compound, symmetry, system, functional, remark, result, observed
InGa₄Al₃P₈, #6, -, HSE06, -, computed max. energy gap near EF 2.269 eV; computed electronic gap between occupied and empty levels 2.269 eV, -
pyrochlore calcium pyrotantalate, -, "Na substitutional on Ca, 1 in 8", r2SCAN+D3(BJ)-ATM, -, computed max. energy gap near EF 2.894 eV; computed electronic gap between occupied and empty levels 0.264 eV, -
wattersite (CrHg₅O₆), -, "neutral vacancy on the O sublattice (site 3 of 3), 24-atom cell", DD-RSH-CAM, -, computed max. energy gap near EF 1.864 eV; computed electronic gap between occupied and empty levels 1.864 eV, -
Cu₄Ga₃AlO₈, #10, "neutral vacancy on the Ga sublattice (site 1 of 3), 32-atom cell", r2SCAN+D3(BJ), -, computed max. energy gap near EF 1.332 eV; computed electronic gap between occupied and empty levels 0.000 eV, -
CsGaH4, Pnma, "neutral Ga vacancy, 48-atom cell", r2SCAN, -, computed max. energy gap near EF 4.673 eV; computed electronic gap between occupied and empty levels 0.444 eV, -
3R-LaCuO₂, -, "H substitutional on O, 1 in 16", HSE06, -, computed max. energy gap near EF 3.316 eV; computed electronic gap between occupied and empty levels 0.000 eV, -
Hf₃SnO₈, #3, -, AM05, -, computed max. energy gap near EF 3.571 eV; computed electronic gap between occupied and empty levels 3.571 eV, -
chalcopyrite silver aluminium telluride, -, "Bi substitutional on Te, 1 in 16", optB86b-vdW, -, computed max. energy gap near EF 0.688 eV; computed electronic gap between occupied and empty levels 0.044 eV, "undoped AgAlTe2 (chalcopyrite, I-42d): band gap 2.27 eV (direct)"
In₆Ga₂PtO₈, #225, -, HSE06, -, computed max. energy gap near EF 1.600 eV; computed electronic gap between occupied and empty levels 1.600 eV, -
Sc₂TaNbO₈, #5, "neutral vacancy on the Sc sublattice (site 1 of 2), 24-atom cell", sX-LDA, doubtful, computed max. energy gap near EF 1.597 eV, -
GeBi₂Te₄, #166, -, BEEF-vdW, -, computed max. energy gap near EF 0.841 eV; computed electronic gap between occupied and empty levels 0.841 eV, band gap 0.18 eV
Ca3V2O8, C2/m, "Te substituting for V, 1 in 8", r2SCAN+rVV10, -, computed max. energy gap near EF 1.796 eV; computed electronic gap between occupied and empty levels 1.143 eV, "undoped Ca3V2O8 (R3c): optical gap 3.5 eV (fundamental absorption boundary, optical absorption)"
AgCNS, #58, "Se substitutional on N, 12.5% Se", PBEsol, doubtful, computed max. energy gap near EF 0.674 eV, "AgCNS (C2/c): band gap 3.4 eV (powder, nanostructure, diffuse reflectance)"
Cs₂MgFeC₆N₆, #225, "neutral vacancy on the N sublattice, 32-atom cell", HSE06, doubtful, computed max. energy gap near EF 1.956 eV, -
BaGeAs₂O₈, #12, "neutral vacancy on the As sublattice, 36-atom cell", GW (G₀W₀@r2SCAN), -, computed max. energy gap near EF 3.338 eV; computed electronic gap between occupied and empty levels 3.338 eV, -
delafossite YCuO₂, #166, -, HSE06, -, computed max. energy gap near EF 3.933 eV; computed electronic gap between occupied and empty levels 3.933 eV, YCuO2 (phase not stated): optical gap 3.5 eV
KB3H8, Cmcm, "Ga substituting for B (4-fold site), 1 in 12", r2SCAN50, -, computed max. energy gap near EF 9.581 eV; computed electronic gap between occupied and empty levels 9.581 eV, -
wurtzite-derived Mg₂PN₃, -, "Mn substitutional on P, 1 in 6", HSE06, -, computed max. energy gap near EF 2.646 eV; computed electronic gap between occupied and empty levels 2.646 eV; total magnetization of the cell 2 Bohr magnetons; largest single-site spin moment (m_max) 1.940 Bohr magnetons, "undoped Mg2PN3 (Cmc21): band gap 5.0 eV (powder, diffuse reflectance)"
MgGaAlO₄, #12, "Ge substitutional on Ga, 1 in 6", r2SCAN, -, computed max. energy gap near EF 2.924 eV; computed electronic gap between occupied and empty levels 0.394 eV, -
indium orthoniobate, #30, -, B1WC, -, computed max. energy gap near EF 4.769 eV; computed electronic gap between occupied and empty levels 4.769 eV, -
K₂SrSnCl₆, #146, -, HSE06, -, computed max. energy gap near EF 4.702 eV; computed electronic gap between occupied and empty levels 4.702 eV, -
K₃H₂F, #71, "Se substitutional on F, 1 in 5", PBEsol+D3(BJ), -, computed max. energy gap near EF 3.317 eV; computed electronic gap between occupied and empty levels 0.000 eV, -
In₅GaN₆, #146, -, M05, -, computed max. energy gap near EF 1.853 eV; computed electronic gap between occupied and empty levels 1.853 eV, -
LaBiAl₂O₆, #44, "Ti substitutional on Bi, 1 in 4", DD-RSH-CAM, -, computed max. energy gap near EF 5.124 eV; computed electronic gap between occupied and empty levels 5.124 eV; total magnetization of the cell 1 Bohr magnetons; largest single-site spin moment (m_max) 0.784 Bohr magnetons, -